Compound; Symmetry; Case; Theory; Remark; Result; experimental value
MoYGe; P4/nmm; on the lattice of YTaGe; WC; -; magnetic moment 0.0 Bohr magnetons per atom; -
Sn2CdZnMg2O8; Imm2; -; r²SCAN+D3(BJ)-ATM; -; cell volume per atom 12 Å³/atom; -
Ga2MnSe4; I-4; -3.6% biaxial strain in the (001) plane; HSE06; -; lowest optical phonon frequency at Γ (imaginary shown as negative) 72.96 cm-1; -
Cu2TeCl6; R-3; -; HSE06+D3; -; lowest optical phonon frequency at Γ (imaginary shown as negative) 53.82 cm-1; -
CuRuNbMo; P2/m; -; optB88-vdW; -; "density of states within about 0.2 eV of the Fermi energy 0.732 states/eV per atom; mean magnitude of the group velocity on the Fermi surface 4.514 10⁵ m/s"; -
ZnN6; C2; +2% uniaxial strain along [100]; r2SCAN; -; cell volume per atom 14 Å³/atom; -
CoB2O4; C2/c; -; PBEsol; not the ground state; magnetic moment 0.4 Bohr magnetons per atom; -
K2Li2HfTe4; C222; -; DD-RSH-CAM; -; calculated lowest direct bandgap 3.081 eV; -
PdZr2Sb3; P-4m2; +3% biaxial strain in the (001) plane; SCAN; -; "density of states within about 0.2 eV of the Fermi energy 0.526 states/eV per atom; elastic strain energy 20.36 meV atom⁻¹; average in-plane normal stress (+ tensile, − compressive) 4.771 GPa"; -
Al4Fe5Si; P4/mmm; -; PBEsol; -; calculated E_g 0.0 eV; -
Pt4Ti; I4/m; -; EAM (force field); -; "C44 65.97 GPa; highest phonon frequency at q = 0 for the cell used in the calculation 240.2 cm-1; ν_VRH 0.401; polycrystalline longitudinal sound velocity 4.121 km/s; transverse sound velocity v_t of the polycrystalline aggregate 1.674 km/s; Debye temperature from elastic wave velocities 226.9 K"; -
WMoSn; I4/mmm; at 4.5 GPa; HSE06; -; calculated E_g 0.0 eV; -
Lu4S3O4; Amm2; -; r²SCAN+D3(BJ); -; static relative permittivity 17; -
RhCo3Si8; Pm-3m; -; r2SCAN; -; formation energy -0.4 eV atom⁻¹; -
ZrHfY4N6; C2/m; -; optB88-vdW; doubtful: it includes the strain energy of another functional's geometry; formation energy -2.0 eV atom⁻¹; -
Hg2CdS3; Cc; -; PBEsol; without LO-TO splitting; top zone-centre optical mode 290 cm-1; -
4H-SnS2; -; -1% biaxial strain in the (0001) plane; PET-MAD-S 1.6+D3(BJ) (machine-learned potential); -; "elastic strain energy 2.422 meV atom⁻¹; average in-plane normal stress (+ tensile, − compressive) -1.715 GPa"; -
2H delafossite CuYO2; -; -; CAM-B3LYP; -; calculated E_g 7.2 eV; CuYO2 (phase not stated): optical gap = 3.5 eV
CuV2O6; P-1; +1% uniaxial strain along [001]; WC; -; maximum local spin moment 0.551 μ_B; unstrained CuV2O6 (triclinic, P-1): ordered moment = 0.7 μB (for Cu, 0 K, powder neutron diffraction with NMR extrapolation)
SnHgCu2S2Se2; C2; -; SevenNet-l3i5 (machine-learned potential); -; cell volume per atom 24 Å³/atom; -
GeSi3C3Sn; R3m; -; HSE06; -; cell volume per atom 14 Å³/atom; -
tetragonal SiS2; I-42d; -1.5% uniaxial strain along [001]; r2SCAN; -; cell volume per atom 22 Å³/atom; unstrained SiS2 (I-42d): volume = 21.34 Å³/atom (diffraction)
Au4RhMg2; I4/mmm; -; vdW-DF2; -; density of states within about 0.2 eV of the Fermi energy 0.418 states/eV per atom; -
AuAgAs2O4; Pm; -; PBEsol; doubtful; hole effective mass (harmonic mean over directions) 0.573 mₑ; -